Simulation summary

HSE06 run on cubic Cr₂Rh (space group Fd-3m, #227) finished: average volume per atom = 12 Å^3/atom
r²SCAN+rVV10 run on tetragonal ordered Hf₁.₅Zr₁.₅Ru₂Ir (space group P4/mmm, #123), 1/1 superlattice (remark: doubtful: it includes the strain energy of another functional's geometry) finished: E_f = -0.8 eV atom⁻¹
HSE06 run on orthorhombic ordered ZrSi₀.₅Ge₁.₅ (space group Amm2, #38) finished: E_f = -0.3 eV atom⁻¹
EAM (force field) run on monoclinic ordered Mo₀.₅W₀.₅Pt₂Pd₂ (space group P2/m, #10), 1/1 superlattice finished: bulk elastic modulus = 217 GPa
r2SCAN run on Nb2Al3Pt3 (space group Pmmn), 2 + 2 superlattice finished: average volume per atom = 16 Å^3/atom
HSE06 run on orthorhombic Ba₂MgCu₃Sb₂P₂ (space group Pmm2, #25), 1/1 superlattice finished: average DOS within approximately ±0.4 eV of the Fermi level = 0.113 states/eV per atom
PBEsol run on lautite (CuAsS) (space group Pnma, #62) finished: E_f = -0.2 eV atom⁻¹; vs experiment: formation enthalpy -0.222 eV per atom (at 298 K, by electromotive force measurements)
LDA run on monoclinic ordered Hf₀.₂₅Zr₀.₂₅Ti₀.₅Te₂ (space group P2/m, #10), 1/1 superlattice (remark: doubtful: the k-mesh, or the interpolation on it, may be too coarse) finished: average DOS within approximately ±0.4 eV of the Fermi level = 0.468 states/eV per atom
PBEsol run on orthorhombic ordered SrSi₀.₅Ge₀.₅O₃ (space group Pmma, #51), 2/2 superlattice finished: directionally averaged hole effective mass (harmonic mean) = 1.061 m_0, Hill shear modulus = 140.7 GPa, Hill-averaged Young's modulus = 341.5 GPa, median energy of optical transitions = 10.14 eV, Poisson's ratio from the Hill-averaged bulk and shear moduli = 0.214, longitudinal acoustic velocity (polycrystalline average) = 8.066 km s⁻¹
rMS-RPBEl run on Ni₃GaTe₂, freestanding sheet finished: average DOS within approximately ±0.2 eV of the Fermi level = 0.570 states/eV per atom
AM05 run on orthorhombic ordered Ga₂Se₂Te₀.₅S₀.₅ (space group Imm2, #44), 1/1 superlattice (remark: doubtful) finished: effective mass of electrons = 0.19 m_0
HSE06 run on hexagonal ordered Ba₀.₅Sr₀.₅AuSi (space group P-6m2, #187), 2/2 superlattice finished: average DOS within approximately ±0.4 eV of the Fermi level = 0.469 states/eV per atom
r²SCANh run on tetragonal ordered Ba₃Sn₀.₅Ge₀.₅O (space group P4/mmm, #123), 1/1 superlattice finished: calculated Eg = 0.0 eV
TPSS run on monoclinic LaGaTeSe (space group Pm, #6), 2/2 superlattice finished: directionally averaged hole effective mass (harmonic mean) = 0.342 m_0, median energy of optical transitions = 3.305 eV
r2SCAN run on orthorhombic RuWO₄ (space group Cmmm, #65), 1/1 superlattice finished: average volume per atom = 11 Å^3/atom
SevenNet-l3i5 (machine-learned potential) run on hexagonal MoNi₃ (space group P6₃/mmc, #194) finished: average volume per atom = 12 Å^3/atom; vs experiment: MoNi3 (Pmmn): volume 11.90 Å³/atom (diffraction)
SevenNet-0 (machine-learned potential) run on MnVFeSi (space group I-4m2), 3 + 3 superlattice finished: Hill shear modulus = 27.18 GPa, Hill-averaged Young's modulus = 77.69 GPa, Poisson's ratio from the Hill-averaged bulk and shear moduli = 0.429, longitudinal acoustic velocity (polycrystalline average) = 5.614 km s⁻¹, polycrystalline shear wave velocity = 1.974 km s⁻¹, Debye temperature from elastic constants = 297.7 K
HSE06 run on tetragonal ordered Cs₀.₅Rb₀.₅MgSb (space group P4mm, #99) finished: second-order elastic constant C33 = 22.45 GPa, second-order elastic constant C44 = 8.52 GPa, Poisson's ratio from the Hill-averaged bulk and shear moduli = 0.227, longitudinal acoustic velocity (polycrystalline average) = 2.990 km s⁻¹, polycrystalline shear wave velocity = 1.777 km s⁻¹, Debye temperature from elastic constants = 178.0 K
HSE06 run on Rb2HfF4Br2 (space group C2/m) finished: average volume per atom = 26 Å^3/atom
HSE06 run on monoclinic Sc₂SeSF₂ (space group P2₁/m, #11), 4/4 superlattice finished: effective mass of electrons = 0.45 m_0
PET-OMAD-S (machine-learned potential) run on tetragonal Ba₂Zn (space group I4/mmm, #139) finished: average volume per atom = 40 Å^3/atom
LDA run on tetragonal Hf₂RhAu₃ (space group P4mm, #99) finished: average DOS within approximately ±0.4 eV of the Fermi level = 0.449 states/eV per atom
r2SCAN run on MoPt2-type VPt₂ finished: average DOS within approximately ±0.4 eV of the Fermi level = 0.672 states/eV per atom, Hill shear modulus = 122.4 GPa, Hill-averaged Young's modulus = 319.0 GPa, Poisson's ratio from the Hill-averaged bulk and shear moduli = 0.303, longitudinal acoustic velocity (polycrystalline average) = 5.053 km s⁻¹, polycrystalline shear wave velocity = 2.687 km s⁻¹
RPA@r²SCAN run on delafossite CuGaO₂ finished: E_f = -1.6 eV atom⁻¹